HSE06 predicts that Pt<sub>3</sub>Ni<sub>2</sub>Al (space group Cmmm, #65) has a theoretical VBM–CBM gap of 0.00 eV.
DD-RSH-CAM gives ZnO (space group P3m1, #156) (-1.2% strain applied along the [11-20] axis) a theoretical VBM–CBM gap of 3.23 eV. In the lab, unstrained ZnO (P63mc) shows a band gap of 3.2 eV (bulk).
r2SCAN gives BaMg2Si2O7 (space group C2/c) (+2% uniaxial strain along [100], other dimensions held) a theoretical VBM–CBM gap of 5.30 eV.
HSE06 gives Ni<sub>2</sub>Cu<sub>2</sub>Al<sub>3</sub> (space group I4mm, #107) (+2.4% biaxial strain parallel to (001)) a theoretical VBM–CBM gap of 0.00 eV.
LDA predicts that Ru<sub>3</sub>CoAl<sub>4</sub> (space group I4/mmm, #139) (+0.5% biaxial strain parallel to (110)) has a theoretical VBM–CBM gap of 0.00 eV.
TM gives WCo<sub>3</sub>Al<sub>2</sub> (space group P4/mmm, #123) a theoretical VBM–CBM gap of 0.00 eV.
WC gives ScAuIn<sub>5</sub> (space group P4/mmm, #123) (-3% strain applied along the [001] axis) a theoretical VBM–CBM gap of 0.00 eV.
HSE06 gives MoSn3S8 (space group P3m1) a theoretical VBM–CBM gap of 0.00 eV.
HSE06 gives Ba2SO (space group Pnnm) a theoretical VBM–CBM gap of 3.15 eV.
LMBJ gives Pb4S3Se (space group Amm2) a theoretical VBM–CBM gap of 1.61 eV.
r2SCAN gives KSeO<sub>4</sub> (space group P-1, #2) (+1.5% strain applied along the [100] axis) a theoretical VBM–CBM gap of 4.03 eV.
LAK predicts that alpha′-Ag3In (space group Pm-3m) has a theoretical VBM–CBM gap of 0.00 eV.
PBEsol+DMFT predicts that rhombohedral BiFeO<sub>3</sub> (space group R3c, #161) ([1-100], [11-20] shear strain component = +3.6%) has a theoretical VBM–CBM gap of 2.89 eV.
r2SCAN gives Y<sub>8</sub>Au (space group P-62m, #189) a theoretical VBM–CBM gap of 0.00 eV.
HSE06 predicts that PtAgCu<sub>2</sub> (space group Pmm2, #25) has a theoretical VBM–CBM gap of 0.00 eV.
r2SCAN predicts that Nb<sub>5</sub>Cr<sub>2</sub> (space group R-3m, #166) has a theoretical VBM–CBM gap of 0.00 eV.
rVV10 predicts that C10H2Cl2O2S2 (space group P21/c) (at 4 GPa) has a theoretical VBM–CBM gap of 0.34 eV.
SCAN+rVV10 predicts that PbZn<sub>3</sub>Te<sub>4</sub> (space group R3m, #160) has a theoretical VBM–CBM gap of 0.79 eV.
HSE06 gives Tl2RhF6 (space group Fm-3m) (-1% uniaxial strain along [110]) (remark: doubtful: the cells may differ in a second way, such as a distortion that only some of them made, so their differences needn't come from the stated change) a theoretical VBM–CBM gap of 1.43 eV.
LDA predicts that VSb<sub>3</sub>Te<sub>8</sub> (space group R-3m, #166) has a theoretical VBM–CBM gap of 0.00 eV.
HSE12s gives RuPt<sub>3</sub>Al<sub>4</sub> (space group P4/mmm, #123) a theoretical VBM–CBM gap of 0.00 eV.
HSE06 gives cubic perovskite PbSnO<sub>3</sub> (space group Pm-3m, #221) a theoretical VBM–CBM gap of 3.11 eV. Experimentally, PbSnO3 (Fd-3m) has a band gap of 2.8 eV (powder, UV-vis diffuse reflectance).
PBEsol gives Co<sub>2</sub>PdNi<sub>9</sub> (space group P4/mmm, #123) a theoretical VBM–CBM gap of 0.00 eV.
r2SCAN predicts that Hf3Rh2PdAl3 (space group P-62m) (-3% biaxial strain in the (0001) plane) has a theoretical VBM–CBM gap of 0.00 eV.